| compound | symmetry | system | expt. | method | cell volume per atom [Å³/atom] |
|---|---|---|---|---|---|
| In2CTe | R-3m | at 1 GPa | - | GGA-PBE | 20.7 |
| Au$_{6}$CdZrSe$_{6}$ | R3, no. 146 | - | - | GGA-PBEsol | 24.2 |
| L12 Fe$_{3}$Pt | Pm$\bar{3}$m, no. 221 | - | volume = 14.49 Å³/atom (diffraction) | EAM (force field) | 11.9 |
| Sn$_{5}$Ge | Cm, no. 8 | - | - | GGA-PBE | 35.0 |
| Ag2ZnSnS4 | I-4 | - | - | GGA-PBEsol | 22.3 |
| Ag2CuSb | P3m1 | at 2.5 GPa | - | GGA-PBEsol | 17.5 |
| Co$_{5}$Ni$_{2}$Cu | P3m1, no. 156 | - | - | GGA-PBEsol | 10.6 |
| Co$_{2}$AgAl$_{2}$ | I4/mmm, no. 139 | - | - | GGA-PBE | 13.6 |
| cubic molybdenum hexafluoride | - | - | MoF6 (Pnma): volume = 14.21 Å³/atom (diffraction) | rev-vdW-DF2 | 18.5 |
| HgBe$_{4}$SSe$_{4}$ | Imm2, no. 44 | - | - | GGA-PBEsol | 18.3 |
| SnSi$_{2}$ | I4/mmm, no. 139 | -2.25% biaxial strain in the (110) plane | - | r²SCAN | 18.8 |
| BaPd$_{2}$P$_{2}$ | P4/mmm, no. 123 | at 2 GPa | - | CHGNet 0.3.0 (machine-learned potential) | 20.8 |
| ScCu$_{2}$InO$_{4}$ | P$\bar{3}$m1, no. 164 | - | - | GGA-PBE | 13.6 |
| potassium nitrite | Imm2, no. 44 | - | KNO2 (Cm): volume = 18.41 Å³/atom (diffraction) | GGA-PBEsol | 18.4 |
| Ti$_{4}$TaW$_{3}$C$_{4}$ | Cm, no. 8 | - | - | PET-MAD-S 1.6 (machine-learned potential) | 12.7 |
| B2 W$_{0.5}$Mo$_{0.5}$ | - | +1.5% biaxial strain in the (001) plane | - | r²SCAN | 16.0 |
| Pb$_{6}$C$_{5}$Ge | R3, no. 146 | - | - | PET-MAD-S 1.6 (machine-learned potential) | 20.9 |
| Na$_{2}$LiScCl$_{6}$ | Fm$\bar{3}$m, no. 225 | - | - | r²SCAN | 24.1 |
| HfNbO4 | P-4m2 | -0.75% uniaxial strain along [100] | - | GGA-PBEsol | 10.5 |
| ordered SnS$_{0.5}$Te$_{0.5}$ | P4/mmm, no. 123 | - | - | GGA-PBE | 29.1 |
| Y$_{3}$Al$_{2}$BN$_{6}$ | P3m1, no. 156 | - | - | GGA-PBE | 13.8 |
| SbGaAlN3 | Cc | - | - | GGA-PBEsol | 13.2 |
| MoNbTi$_{2}$O$_{8}$ | C2/m, no. 12 | - | - | SevenNet-l3i5 (machine-learned potential) | 11.6 |
| HfSi | Cmmm | - | HfSi (Pnma): volume = 16.97 Å³/atom (diffraction) | PET-OMAD-S (machine-learned potential) | 17.2 |